r2SCAN+rVV10 predicts that Na2TeI2Cl4 (Pnnm) has an average volume per atom of 31.7 Å^3/atom.
r2SCAN+rVV10 predicts that Ni3Sn-type LaAl3 (P63/mmc) has an average volume per atom of 22.2 Å^3/atom.
r²SCAN predicts that ScTc2 (Fd-3m) has an average volume per atom of 16.8 Å^3/atom.
GGA-PBE predicts that Zr3Os (Fm-3m) has an average volume per atom of 19.5 Å^3/atom.
optB86b-vdW gives Ba2AlSi3 (Imm2) an average volume per atom of 25.9 Å^3/atom.
r²SCAN predicts that cubic cobalt(II) oxide (Fm-3m) has an average volume per atom of 9.5 Å^3/atom. Measurements on CoO (Fm-3m) find a volume of 9.68 Å³/atom (diffraction).
r²SCAN gives NaLiMgGeO4 (Pc) an average volume per atom of 12.0 Å^3/atom.
r2SCAN+rVV10 predicts that SiHCl (Pnma) has an average volume per atom of 21.0 Å^3/atom.
r²SCAN gives Li3TaS4 (I-42m) an average volume per atom of 21.7 Å^3/atom.
r²SCAN predicts that Li4Mg2Pt3Ge3 (P3m1) has an average volume per atom of 14.5 Å^3/atom.
r²SCAN predicts that La2Si6O15 (R-3c) has an average volume per atom of 13.6 Å^3/atom.
HSE06+D3 gives NaInS2 (Pmc21) an average volume per atom of 25.6 Å^3/atom. In the lab, NaInS2 (R-3m) shows a volume of 20.76 Å³/atom (diffraction).
r²SCAN gives gallium arsenate (C2221) an average volume per atom of 14.8 Å^3/atom. Experimentally, GaAsO4 (P3121) has a volume of 13.63 Å³/atom (293 K, diffraction).
r²SCAN predicts that K2Sr2PbO5 (C2/m) has an average volume per atom of 16.6 Å^3/atom.
HSE06 predicts that BaN (C2/m) has an average volume per atom of 30.9 Å^3/atom.
r²SCAN gives RaPtF6 (R-3) an average volume per atom of 15.0 Å^3/atom.